Calculated properties

HSE06 gives AlCaN3Si (Cc) a lattice parameter a of 9.848 Å, a b of 5.646 Å, a cell parameter along the c axis of 5.033 Å and a lattice angle β of 90.11 degrees.
Experimentally, ZrO2 (P42/nmc) has a static permittivity of 26 (tetragonal, ceramic, 298 K, at 100 kHz). r²SCAN0 predicts that ZrO2 (P42/nmc) has a static εr of 42.4.
In the lab, BiBrS (Pnma) shows a volume of 26.00 Å³/atom (diffraction). RPBE predicts that demicheleite-(Br) (BiBrS) (remark: it relaxed far from the starting structure) has a V/N of 42.6 Å³ per atom.
Experimentally, NiFe2O4 (Fd-3m) has an ordered moment of 2.22 μB (for Ni, octahedral site, neutron diffraction). Experimentally, NiFe2O4 (inverse spinel, Fd-3m) has an ordered moment of 4.86 μB (for Fe, tetrahedral A site, neutron diffraction). rev-vdW-DF2 predicts that inverse spinel NiFe2O4 (Imma) has a Ni spin moment of 1.35 μB and a Fe spin moment of 3.47 μB.
r²SCAN+rVV10 gives ClFeO (Pmmn) a cohesive energy per atom of 4.50 eV per atom.
Experiment gives CdCr2O4 (Fd-3m) an electronic permittivity of 4.6 (cubic spinel, single crystal, infrared reflectivity fit). PBEsol+U gives spinel CdCr2O4 (remark: on the crystal relaxed again in that, with a U of 2.8 eV on Cr) a high-frequency dielectric constant ε∞ of 5.53.
revPBE+D3 gives CaO5Te2 (P21/c) a high-frequency dielectric constant ε∞ of 3.95.
When Sb2Se3 (Pnma) is measured, the Debye temperature is 240 K (orthorhombic). LDA gives antimonselite (Sb2Se3) a longitudinal sound velocity of 3.03 km s⁻¹, a transverse sound velocity of 1.63 km s⁻¹ and a Debye temperature θD of 180 K.
vdW-DF-cx predicts that B4Mn (P21/c) has a heat of formation of -0.33 eV per atom.
In experiments on IRb (Fm-3m), the band gap is 6.15 eV (NaCl structure). r²SCANh predicts that rock-salt IRb (Fm-3m) has a calculated Eg of 5.00 eV.
Experiment gives B2Mg (P6/mmm) a formation enthalpy of -13.3 kcal/mol (298 K). r²SCAN+D3 gives AlB2-type B2Mg (P6/mmm) a heat of formation of -0.21 eV per atom.
In experiments on Ga2HgS4 (I-4), the volume is 22.21 Å³/atom (diffraction). rVV10 gives defect chalcopyrite Ga2HgS4 a V/N of 23.4 Å³ per atom.
Measurements on CuGeLa3Se7 (P63) find a = 10.725 Å (hexagonal). SCAN gives CuGeLa3Se7 (P63) a lattice parameter a of 10.739 Å and a cell parameter along the c axis of 6.184 Å.
Experiment gives LiB3O5 (Pna21) a volume of 8.90 Å³/atom (293 K, diffraction). PBE0 predicts that LBO (LiB3O5) (Pna21) has a V/N of 8.9 Å³ per atom.
CAM-B3LYP predicts that Ba4Ga5LiSe12 (P-421c) (lattice parameters and atomic positions from r2SCAN+rVV10) has a calculated Eg of 5.56 eV.
LDA predicts that Al2Co3O12Si3 (Ia-3d) has a calculated Eg of 0.50 eV.